Simulation summary

We ran CHGNet 0.3.0 (machine-learned potential) on LiSmPd2P2 (space group P-3m1) (-2.4% uniaxial strain along [1-100]) and found that its cell volume per atom is 16.8 Å^3/atom.

We ran PET-OMat-S (machine-learned potential) on Cd3 Pb3 S1 Se5 (space group P3m1) and found that its cell volume per atom is 34.0 Å^3/atom.

In the lab, unstrained WNi4 (I4/m) shows a volume of 11.67 Å³/atom (diffraction). When D1a WNi4 (-1.5% biaxial strain in the (110) plane) is calculated with r2SCAN, the cell volume per atom is 11.2 Å^3/atom.

When Ir5 Pd1 (space group P4/mmm) is calculated with r2SCAN, the cell volume per atom is 14.4 Å^3/atom.